PBE+D3(BJ) gives WNbS2Te2 [P-6m2] a mean atomic volume of 21.0 Å^3/atom.

r²SCAN predicts that CuPt-ordered Ga<sub>2</sub>AsSb (-1.5% strain applied along the [0001] axis) has a mean atomic volume of 25.6 Å^3/atom.

GGA-PBE gives Ca1 O4 Ti2 [Cmcm] a mean atomic volume of 10.9 Å^3/atom. When Ca1 O4 Ti2 (Cmcm) is measured, the volume is 10.87 Å³/atom (diffraction).

PET-MAD-S 1.6 (machine-learned potential) predicts that Ge1 Si6 Sn1 [Cm] (under biaxial strain of +1.6% in the (010) plane) has a mean atomic volume of 22.6 Å^3/atom.

PET-OMAD-S (machine-learned potential) predicts that HfZrN2 [P-6m2] (-1% biaxial strain in the (0001) plane) has a mean atomic volume of 11.4 Å^3/atom.

GGA-PBEsol gives MgTi<sub>2</sub>O<sub>4</sub> spinel [Fd-3m] (at 10 GPa) a mean atomic volume of 10.2 Å^3/atom.

SevenNet-l3i5 (machine-learned potential) gives Au1 Li1 O8 Re2 [I-4] a mean atomic volume of 14.5 Å^3/atom.

MACE-MPA-0 (machine-learned potential) predicts that ZrGeSi2O8 [Cmm2] has a mean atomic volume of 9.6 Å^3/atom.

SevenNet-0 (machine-learned potential) gives Al1 Ga2 In1 Se6 [Cm] (remark: doubtful: it relaxed to a cell whose proportions differ from the given one's by over 8%) a mean atomic volume of 27.6 Å^3/atom.

PET-OMat-S (machine-learned potential) predicts that Al2 In3 P5 [R3m] has a mean atomic volume of 24.1 Å^3/atom.

GGA-PBE predicts that Cu2 Ni1 Sn1 [Cmcm] (under biaxial strain of +0.5% in the (001) plane) has a mean atomic volume of 14.1 Å^3/atom. In the lab, unstrained Cu2 Ni1 Sn1 (Fm-3m) shows a volume of 13.26 Å³/atom (diffraction).

MACE-MPA-0 (machine-learned potential) predicts that Ba2 Bi2 Zn1 [Ibam] (under biaxial strain of +3% in the (010) plane) has a mean atomic volume of 40.4 Å^3/atom. Experiment gives unstrained Ba2 Bi2 Zn1 (Ibam) a volume of 36.96 Å³/atom (200 K, diffraction).

GGA-PBEsol predicts that CsGaRe2O6 [P4/mmm] (-2% biaxial strain in the (001) plane) has a mean atomic volume of 12.9 Å^3/atom.

DFT-LDA predicts that Co2 Mg1 [P6<sub>3</sub>/mmc] (ferromagnetic configuration) has a mean atomic volume of 12.1 Å^3/atom.

GGA-PBEsol gives YP [Fm-3m] a mean atomic volume of 22.0 Å^3/atom. As measured, it has a volume of 22.57 Å³/atom (diffraction).

PBE+D3 gives InAlPSb [Pmm2] a mean atomic volume of 27.6 Å^3/atom.

GGA-PBEsol predicts that ThB<sub>6</sub> (thorium hexaboride) [Pm-3m] (under biaxial strain of -1.6% in the (001) plane) has a mean atomic volume of 9.5 Å^3/atom. Experiment gives unstrained ThB6 (Pm-3m) a volume of 9.94 Å³/atom (diffraction).

GGA-PBE predicts that Hf1 Nb2 O8 Zr1 [P-4m2] (under biaxial strain of -1.5% in the (001) plane) has a mean atomic volume of 10.8 Å^3/atom.

DFT-LDA gives Cd2 Ge1 O6 Sn1 [R3] a mean atomic volume of 11.9 Å^3/atom.

GGA-PBEsol gives ScTlS2 [P63/mmc] a mean atomic volume of 22.2 Å^3/atom.

GGA-PBEsol predicts that Al2 In2 O1 S5 [C2] (-1% strain applied along the [100] axis) has a mean atomic volume of 17.7 Å^3/atom.

GGA-PBEsol gives LaScO3 [P3m1] (at 2 GPa) a mean atomic volume of 13.4 Å^3/atom. As measured, LaScO3 (Pnma) at ambient pressure has a volume of 13.31 Å³/atom (diffraction).

GGA-PBE predicts that LaY4N5 [R-3m] (+2% biaxial strain in the (0001) plane) has a mean atomic volume of 16.0 Å^3/atom.

PET-OMAD-S (machine-learned potential) gives C2 Ge2 Si3 Sn1 [Pm] (at 5 GPa) a mean atomic volume of 14.9 Å^3/atom.

GGA-PBEsol predicts that Co2 Cu7 Fe3 [P-4m2] has a mean atomic volume of 11.3 Å^3/atom.

rev-vdW-DF2 gives Br2 Mo1 P2 W1 [P-6m2] (at 0.5 GPa) a mean atomic volume of 18.5 Å^3/atom.

GFN1-xTB (tight binding) predicts that SiSn [Pmma] has a mean atomic volume of 26.9 Å^3/atom.

rigid-ion Morse (force field) predicts that GeSiO4 [Cc] (+1% biaxial strain in the (100) plane) has a mean atomic volume of 15.5 Å^3/atom.

GGA-PBEsol predicts that C3 Ge1 Si4 [Amm2] has a mean atomic volume of 12.6 Å^3/atom.

LAK gives rhombohedral perovskite BiAlO<sub>3</sub> a mean atomic volume of 11.4 Å^3/atom.

PET-OMat-S (machine-learned potential) predicts that Hf3ZrN4 [Cmmm] (+0.5% uniaxial strain along [001]) has a mean atomic volume of 11.8 Å^3/atom.

GGA-PBE predicts that hexagonal BaVSe<sub>3</sub> (under biaxial strain of +2% in the (0001) plane) has a mean atomic volume of 26.2 Å^3/atom. Experimentally, unstrained BaVSe3 (P63/mmc) has a volume of 24.87 Å³/atom (diffraction).